formula, symmetry, system, method, remark, result, experimental value
tetragonal TiTaRu₂, "P4/mmm, no. 123", -, PBEsol, -, formation energy per atom -0.53 eV per atom, -
trigonal Cd₄BiAsCl₂, "P3m1, no. 156", 1/1 superlattice, PBE, -, density of states within about 0.4 eV of the Fermi energy 0.191 states/eV per atom, -
MgI2, -, sheet, PBE+D3(BJ), -, formation energy per atom -1.30 eV per atom, -
tetragonal KLaHfSnO₆, "P4/mmm, no. 123", 2/2 superlattice, MACE-MPA-0+D3(BJ) (machine-learned potential), -, V/N 13.7 Å3/atom, -
Cd₂AsBr, -, "isolated sheet, parallel-stacked bilayer, Cd on top of Cd", SevenNet-l3i5+D3(BJ) (machine-learned potential), -, binding energy per unit area between the two layers 0.267 J/m^2, -
cubic ThBi₃, "Pm-3m, no. 221", -, SCAN, doubtful: it includes the strain energy of another functional's geometry, formation energy per atom -0.35 eV per atom, -
tetragonal Ga₄AsPSb₂, "P-4m2, no. 115", 1/1 superlattice, PBE, -, bulk modulus B_0 54 GPa, -
PtPdSi2, P21/m, -, PBEsol, -, density of states within about 0.4 eV of the Fermi energy 0.260 states/eV per atom, -
WSe₂, -, isolated sheet, rev-vdW-DF2, -, electron affinity (EA) 3.69 eV, -
GeSb2STe3, -, "sheet, two layers, turned 180°, Te over Te", HSEsol, "doubtful: the step to a band edge, which was taken from another method's bands, may not hold here", computed E_g 0.00 eV, -
MoSTe, -, sheet, r2SCAN+rVV10, doubtful, electron affinity (EA) 4.97 eV, -
rocksalt HfN, -, -, r2SCAN, -, density of states within about 0.4 eV of the Fermi energy 0.292 states/eV per atom; modulus of rigidity (Hill average) 167.9 GPa; Young's modulus (Voigt–Reuss–Hill average) 420.8 GPa; elastic tensor component C11 614.3 GPa; elastic tensor component C12 118.1 GPa; elastic tensor component C44 128.7 GPa, "shear modulus 202 GPa (cubic), Young's modulus 420 GPa (ceramic, 298 K, 5% porosity), C11 679 GPa (rock salt), C12 119 GPa (295 K, neutron scattering), C44 150 GPa (rock salt)"
orthorhombic Ga₂NAs, "Pmn2₁, no. 31", -, r2SCAN, -, density of states within about 0.4 eV of the Fermi energy 0.069 states/eV per atom, -
SnS2, -, sheet, r2SCAN+D3(BJ), -, electron affinity (EA) 5.13 eV, -
MoSeTe, -, "isolated sheet, 2L, parallel, top-layer Te over bottom-layer Se", PBE+D3(BJ), -, unit cell dimension a 3.383 Å; mean NN distance 2.595 Å; thickness excluding van der Waals radii 10.78 Å; distance between the centres of the two layers 7.284 Å, -
hexagonal ordered Ta₀.₅Nb₀.₅N, "P-6m2, no. 187", -, WC, doubtful: it includes the strain energy of another functional's geometry, formation energy per atom -1.32 eV per atom, -
orthorhombic Ta₃Ti, "Cmmm, no. 65", -, RPBE, doubtful: it includes the strain energy of another functional's geometry, formation energy per atom 0.05 eV per atom, -
tetragonal Pt₃As, "I4/mmm, no. 139", -, PBE, -, formation energy per atom -0.04 eV per atom, -
hexagonal MnAs, "P6₃/mmc, no. 194", -, MACE-MPA-0 (machine-learned potential), -, formation energy per atom -0.28 eV per atom, formation enthalpy -56.9 kJ/mol
trigonal SnPbSi₂Ge₄, "P3m1, no. 156", 2/2 superlattice, PBEsol, -, volumetric mass density 5.486 g/cm³; mean NN distance 2.482 Å; unit cell dimension a 4.147 Å; unit-cell parameter c 27.34 Å; mean separation ⟨d⟩ between tin and its 4 closest neighbors 2.585 Å; mean separation ⟨d⟩ between lead and its 4 closest neighbors 2.633 Å, -
tetragonal TiNbRu₄Al₂, "P4/mmm, no. 123", 2/2 superlattice, r2SCAN, doubtful: it includes the strain energy of another functional's geometry, formation energy per atom -0.73 eV per atom, -
Cd2AsH, P4/mmm, -, PBEsol, -, formation energy per atom 0.19 eV per atom, -
monoclinic Zr₂Ta₂Si₃Ge, "Pm, no. 6", -, optB88-vdW, doubtful: it includes the strain energy of another functional's geometry, formation energy per atom -0.30 eV per atom, -
GeSb₂Te₄, -, "isolated sheet, parallel-stacked bilayer, Te on top of Te", rev-vdW-DF2, doubtful, work function 4.39 eV, -
ZrAsBr, -, "isolated sheet, bilayer, 180° twist, As on top of As", r2SCAN, -, "computed direct gap E_g,dir 1.115 eV", -
orthorhombic MnPtTeSe, "Pmma, no. 51", 1/1 superlattice, PBE, not the ground state, total magnetic moment per atom 0.82 Bohr magnetons per atom, -
GaSe, -, sheet, PBE+D3(BJ), -, valence band maximum below the vacuum level 5.86 eV, -
La2Y2SbBi3, P4/mmm, 1 + 1 superlattice, PBE, -, formation energy per atom -1.02 eV per atom, -
orthorhombic RbAuTe, "Pmma, no. 51", -, PBEsol, doubtful, directionally averaged hole effective mass (harmonic mean) 0.291 mₑ, -
monoclinic InGaSeS, "P2₁, no. 4", 2/2 superlattice, PBEsol, -, mean separation ⟨d⟩ between sulfur and its 3 closest neighbors 2.476 Å; mean separation ⟨d⟩ between selenium and its 3 closest neighbors 2.583 Å, -
hexagonal Nb₄AlGaC₂, "P-6m2, no. 187", 1/1 superlattice, PBEsol, doubtful: it includes the strain energy of another functional's geometry, formation energy per atom -0.60 eV per atom, -
cubic Ni, "Fm-3m, no. 225", -, PBEsol, -, total magnetic moment per atom 0.62 Bohr magnetons per atom, saturation moment per atom 0.6 μB (fcc)